[SevenNet-0+D3(BJ) (machine-learned potential)] ZnBa₂O₃ [P3̄m1]: V/N = 16.9 Å³/atom; vs observed: ZnBa2O3 (C2/c): volume = 17.36 Å³/atom (diffraction)
[r2SCAN] TaRb₃S₄ [I4̄3m]: electron effective mass = 0.94 mₑ